C11H7ClO3 (P-1): calculated and measured properties

Volume
- calculated, r2SCAN+rVV10: 9.98 Å³/atom
- measured: 10.48 Å³/atom (100 K, diffraction)
- measured: 10.87 Å³/atom (290 K, diffraction)